First-principles data

* tetragonal CdZnS2 (space group P-4m2): DFT-PBEsol density 4.605 g/cm³, mean distance to the nearest neighbour 2.381 Å, lattice constant a 3.928 Å, lattice constant c 5.653 Å, mean distance from the S site to its 4 nearest neighbours 2.423 Å
* corundum-type gallium(III) oxide: DFT-PBE density 6.160 g/cm³, mean distance to the nearest neighbour 1.955 Å, lattice constant a 5.066 Å, lattice constant c 13.64 Å, mean distance from the Ga site to its 6 nearest neighbours 2.032 Å [measured: density = 6.4762 g/cm³ (α (corundum type), 297 K, X-ray density), a = 4.979, c = 13.429 Å (α (corundum type), 297 K, X-ray diffraction)]
* trigonal Mg3P2 (magnesium phosphide) (space group P-3m1): DFT-PBEsol density 2.332 g/cm³, mean distance to the nearest neighbour 2.579 Å, lattice constant a 4.137 Å, lattice constant c 6.478 Å, mean distance from the P site to its 7 nearest neighbours 2.671 Å [measured: Mg3P2 (cubic, anti-Mn2O3 type, Ia-3): density = 2.06 g/cm³]
* cubic MnFePt6 (space group Fm-3m): DFT-PBE density 17.68 g/cm³, mean distance to the nearest neighbour 2.771 Å, lattice constant a 7.837 Å, mean distance from the Pt site to its 12 nearest neighbours 2.771 Å
* Mo3PdPt2Si3 (space group P3m1): DFT-PBE density 9.106 g/cm³, mean distance to the nearest neighbour 2.474 Å, lattice constant a 4.090 Å, lattice constant c 10.93 Å, mean distance from the Pd site to its 8 nearest neighbours 2.675 Å
* sulvanite Cu3NbTe4 (space group P-43m): DFT-PBEsol density 6.541 g/cm³, mean distance to the nearest neighbour 2.586 Å, lattice constant a 5.863 Å, mean distance from the Te site to its 4 nearest neighbours 2.595 Å [measured: a = 5.923 Å (powder)]
* hexagonal Ti2SeS (space group P-6m2): DFT-PBE density 5.361 g/cm³, mean distance to the nearest neighbour 2.516 Å, lattice constant a 3.331 Å, lattice constant c 6.663 Å, mean distance from the Ti site to its 7 nearest neighbours 2.632 Å
* tetragonal Pb2SnHf3O9 (space group P4/mmm): DFT-PBE density 9.406 g/cm³, mean distance to the nearest neighbour 2.244 Å, lattice constant a 4.148 Å, lattice constant c 12.44 Å, mean distance from the Hf site to its 6 nearest neighbours 2.074 Å
* cubic perovskite ETO: DFT-PBEsol density 7.052 g/cm³, mean distance to the nearest neighbour 2.100 Å, lattice constant a 3.879 Å, mean distance from the Eu site to its 12 nearest neighbours 2.743 Å [measured: density = 6.952 g/cm³ (perovskite type, X-ray cell volume), a = 3.905 Å (cubic perovskite)]
* tetragonal LiCoO2 (LCO) (space group P4/mmm): DFT-PBEsol density 5.233 g/cm³, mean distance to the nearest neighbour 1.872 Å, lattice constant a 2.880 Å, lattice constant c 3.744 Å, shortest distance from Co to another atom 1.872 Å [measured: LiCoO2 (α-NaFeO2 type, R-3m): density = 5.1 g/cm³ (theoretical (X-ray) density)]
* α-lithium aluminum oxide: DFT-PBEsol density 3.401 g/cm³, mean distance to the nearest neighbour 1.962 Å, lattice constant a 2.803 Å, lattice constant c 14.19 Å, mean distance from the Al site to its 6 nearest neighbours 1.915 Å [measured: density = 3.4 g/cm³ (α, theoretical density), a = 2.801, c = 14.214 Å (α, NaHF2 type)]
* monoclinic Bi2As2Se3Te3 (space group Cm): PBE+D3(BJ) density 7.010 g/cm³, mean distance to the nearest neighbour 2.708 Å, lattice constant a 14.78 Å, lattice constant b 4.016 Å, lattice constant c 9.512 Å, β of the conventional cell 94.64 °